- WMo (Cmme), -2% biaxial strain in the (010) plane: GGA-PBE average volume per atom 16 A^3/atom
- Ir2Pd2GeSi (P3m1, trigonal): PET-OMat-S (machine-learned potential) bulk modulus K 152 GPa
- layered hexagonal AlN (P63/mmc, hexagonal): GGA-PBE (remark: without LO-TO splitting) highest optical phonon frequency at Γ 677 cm⁻¹ [experiment: AlN (F-43m): highest zone-centre phonon 646 cm⁻¹ (film, infrared spectroscopic ellipsometry)]
- TaNbSe5 (Pm, monoclinic): GGA-PBEsol mean density of states in a window of roughly ±0.2 eV centred on EF 0.609 states/eV per atom
- SnSSe, atomically thin sheet, same cell size and shape as WSSe: LDA (remark: without LO-TO splitting) highest optical phonon frequency at Γ 263 cm⁻¹
- InPtZn (Imma, orthorhombic): r²SCAN (remark: doubtful: it includes the strain energy of another functional's geometry) formation energy from the elements -0.4 eV atom⁻¹
- TaMo3Se8 (Imm2): GGA-PBE calculated electronic band gap 0.0 eV
- MgTaInC (P-6m2): r²SCAN calculated electronic band gap 0.0 eV
- In2ScGaO6 (P-6m2), on the lattice of In2ScAlO6: HSE calculated direct band gap 3.877 eV
- NaSbSeTe, atomically thin sheet: GGA-PBEsol a 4.236 angstrom, length of lattice vector b 4.270 angstrom, ⟨dNN⟩ 2.755 angstrom, distance between the outermost atomic planes 9.555 angstrom
- Ni2Ge (P63/mmc, hexagonal), -2% equibiaxial strain in (0001): WC mean density of states in a window of roughly ±0.2 eV centred on EF 0.598 states/eV per atom, strain energy 15.31 meV atom⁻¹, average in-plane normal stress (+ tensile, − compressive) -11.16 GPa
- Y4HfZrSi2O14 (Cm): LDA a 11.18 angstrom, length of lattice vector b 9.021 angstrom, length of lattice vector c 6.754 angstrom, volumetric mass density 4.901 g/cm³, ⟨dNN⟩ 1.841 angstrom, conventional unit-cell parameter β 115.7 degrees
- LaAlTa2O8 (C2, monoclinic): GGA-PBE minimum first-shell distance around Ta 1.925 angstrom, longest Ta bond length in the first coordination shell 2.070 angstrom
- Hf2IrAgSn2 (R3m, rhombohedral), [1-100] axis strained uniaxially by +1.6%: LDA mh* (harmonic average over directions) 0.409 m₀, strain energy 2.744 meV atom⁻¹, tension-positive uniaxial stress 2.721 GPa
- W3Pt2Al4 (C222, orthorhombic): EAM (force field) (remark: doubtful: it relaxed to a cell whose proportions differ from the given one's by over 8%; without LO-TO splitting) highest optical phonon frequency at Γ 299 cm⁻¹
- ScBPAs (R3m, rhombohedral): BLYP conduction-band effective mass 0.56 m₀
- Ge2SbGaTe5 (P3m1, trigonal): r²SCAN (remark: doubtful: it includes the strain energy of another functional's geometry) formation energy from the elements -0.1 eV atom⁻¹
- Ge2SSe (R-3m, rhombohedral): revPBE average volume per atom 23 A^3/atom
- CaTi2Pb2 (P4/nmm, tetragonal), P = 8 GPa: GGA-PBEsol mean density of states in a window of roughly ±0.2 eV centred on EF 1.551 states/eV per atom
- Hf2ZrTiO8 (P2, monoclinic), [001] axis strained uniaxially by +1.6%: SevenNet-l3i5 (machine-learned potential) strain energy 0.964 meV atom⁻¹, tension-positive uniaxial stress 1.436 GPa
- Co2Au2In3Al3 (Pm, monoclinic), -1.2% equibiaxial strain in (001): GGA-PBE (remark: doubtful) mean density of states in a window of roughly ±0.2 eV centred on EF 0.352 states/eV per atom
- Zn3SeTe2 (I-4m2), -1.2% uniaxial strain along [001]: GGA-PBEsol conduction-band effective mass 0.09 m₀
- hcp Ag (P63/mmc), +0.75% biaxial strain in the (11-20) plane: r²SCAN mean density of states in a window of roughly ±0.2 eV centred on EF 0.277 states/eV per atom, mean Fermi velocity ⟨vF⟩ 13.85 10⁵ m/s
- Mg2GePBr3 (P4/mmm, tetragonal), same cell size and shape as Mg2SnPBr3: PBE+D3 (remark: doubtful) mean density of states in a window of roughly ±0.2 eV centred on EF 0.110 states/eV per atom